First-principles data

When AlF$_8$Nb (Amm2) is calculated with HSE06+D3, the density is 3.216 g/cm³, the mean distance to the nearest neighbour is 1.755 Å and the lattice constant a is 5.715 Å.
When Co2Pd4Ni3 (C2/m) is calculated with GGA-PBEsol, the net magnetic moment is 0.77 μB per atom.
We ran PET-OMat-S (machine-learned potential) on Zn6S2SeTe3 (P3m1) (remark: without LO-TO splitting) and found that its highest zone-center phonon frequency is 303 cm⁻¹.
We ran EAM (force field) on CuNi$_2$Ti$_5$ (Imm2) and found that its shear modulus (Hill average) is 31.41 GPa, its Young's modulus (Hill average) is 85.65 GPa, its Poisson's ratio (Hill average) is 0.363, its longitudinal speed of sound in a polycrystal is 5.071 km/s, its transverse speed of sound in a polycrystal is 2.350 km/s and its elastic Debye temperature is 317.2 K.
When Mg2Pt4AlGa3 (C2/c) is calculated with BEEF-vdW (remark: doubtful: it includes the strain energy of another functional's geometry), the formation energy is -0.67 eV per atom.
We ran GGA-PBEsol on In$_2$Mg (I4/mmm) (under uniaxial strain of +1.5% in the [110] direction) and found that its volume is 23.5 Å³ per atom.
When Ga$_3$In$_2$P$_4$Sb (R3m) is calculated with r²SCAN, the lattice constant a is 4.081 Å, the lattice constant c is 50.13 Å, the density is 4.716 g/cm³, the mean distance to the nearest neighbour is 2.439 Å, the shortest distance from In to its first shell of neighbours is 2.523 Å and the longest distance from In to its first shell of neighbours is 2.561 Å.
When CsGeLi$_2$O$_4$Rb (P-1) (lattice parameters set to CsRbLi$_2$SiO$_4$ values) is calculated with GGA-PBEsol, the mean electron effective mass is 0.41 electron masses.
We ran PET-OMAD-S (machine-learned potential) on LaNa$_3$Se$_3$ (R-3) (remark: without LO-TO splitting) and found that its highest zone-center phonon frequency is 204 cm⁻¹.
We ran MACE-MPA-0 (machine-learned potential) on SrYMg4Pt2 (Amm2) (-1% uniaxial strain along [100]) and found that its volume is 23.2 Å³ per atom.
When AuBaCdGe$_2$ (I-4m2) is calculated with r²SCAN, the lattice constant a is 4.620 Å, the lattice constant c is 11.09 Å, the density is 8.309 g/cm³ and the mean distance to the nearest neighbour is 2.826 Å.
We ran MVS on PTeU (I4/mmm) and found that its density of states within about 0.2 eV of the Fermi level is 0.523 states/eV per atom, its spin polarisation near the Fermi level is 55.70 % and its largest spin moment on one atom is 1.974 μB. In the lab, it shows an ordered moment of 1.44 μB (for U, at liquid helium temperature, by neutron diffraction).
We ran HSE on F$_6$Fr$_2$Pd (Fm-3m) and found that its Poisson's ratio (Hill average) is 0.333, its longitudinal speed of sound in a polycrystal is 2.039 km/s, its transverse speed of sound in a polycrystal is 1.020 km/s and its elastic Debye temperature is 120.8 K.
When Cd$_3$MgS$_2$Se$_2$ (R3m) is calculated with SevenNet-l3i5 (machine-learned potential), the shear modulus (Hill average) is 15.96 GPa, the Young's modulus (Hill average) is 43.11 GPa, the elastic constant C11 is 73.50 GPa, the elastic constant C12 is 37.12 GPa, the elastic constant C13 is 33.03 GPa and the elastic constant C33 is 78.11 GPa.
We ran r2SCAN+D3(BJ) on C38H52N2Se2 (P-1) (remark: doubtful: the cell isn't fully relaxed) and found that its formation energy is -0.12 eV per atom.
When Bi$_2$Ca$_5$O$_2$ (P4/mmm) (under biaxial strain of +3.6% in the (001) plane, other dimensions fixed) is calculated with evGW0@r2SCAN, the onset of strong absorption (10 per μm) is 2.779 eV, the reflectance at 589 nm is 22.85 %, the refractive index at 589 nm is 2.831, the extinction coefficient at 589 nm is 0.000, the refractive index at 193 nm is 1.338 and the extinction coefficient at 193 nm is 2.227.